Calculated properties

When Fe3Ge (Fm-3m) is measured, a = 5.77 Å (nanostructure, HAADF-STEM). When Fe3Ge (Fm-3m) (+1% uniaxial strain along [111]) is calculated with DFT (PBEsol), the cell length a is 5.644 Å, the D$_{calc}$ is 8.873 g/cm3, the average nearest-neighbour interatomic distance is 2.437 Å, the distance from germanium to the closest atom in its first coordination shell is 2.437 Å, the maximum distance from Ge to its first-shell neighbors is 2.464 Å and the average transverse strain is -0.235 %. When KHgPS4 (I-4) is calculated with AM05, the formation enthalpy is -0.5 eV atom⁻¹. We ran HLE17 on monoclinic In$_2$Ti$_2$O$_7$ (No. 12) (+2% (001) biaxial strain) and found that its calculated E$_g$^dir is 3.604 eV. We ran hybrid DFT (HSE06) on tetragonal Pu$_2$Pt$_2$Sn (No. 127) and found that its volume per atom is 23 Å³ per atom. We ran DFT (r2SCAN) on monoclinic Ba$_2$Ag$_2$TiSe$_4$S (No. 8) (with the lattice vectors of Ba$_2$Ag$_2$ZrSe$_4$S) and found that its calculated bandgap is 0.0 eV. We ran DFT (PBEsol) on Nb2CoAl3 (R-3m) and found that its elastic stiffness c33 is 304.4 GPa, its elastic stiffness c44 is 109.6 GPa, its Voigt-Reuss-Hill Poisson ratio ν$_{VRH}$ is 0.241, its longitudinal wave speed c$_L$ in a polycrystal is 7.119 km s⁻¹, its transverse wave speed c$_T$ in a polycrystalline solid is 4.156 km s⁻¹ and its Debye characteristic temperature from elastic data is 562.3 K. We ran SOGGA on orthorhombic FeRuPtAu$_5$ (No. 25) and found that its formation enthalpy is 0.2 eV atom⁻¹. When orthorhombic Mn$_3$FeCo$_2$Ni$_6$ (No. 25) (-1% (001) biaxial strain) is calculated with DFT (r2SCAN) (remark: doubtful: it relaxed to a cell whose proportions differ from the given one's by over 8%), the DOS near E$_F$ (about ±0.4 eV) is 0.593 states/eV per atom, the spin polarisation of the electronic states near the Fermi level is -49.42 %, the largest on-site spin moment is 3.605 Bohr magnetons, the total energy per atom referenced to zero strain is 3.090 meV per atom and the average in-plane stress (σ$_{xx}$ + σ$_{yy}$)/2 (tensile > 0) is -3.865 GPa.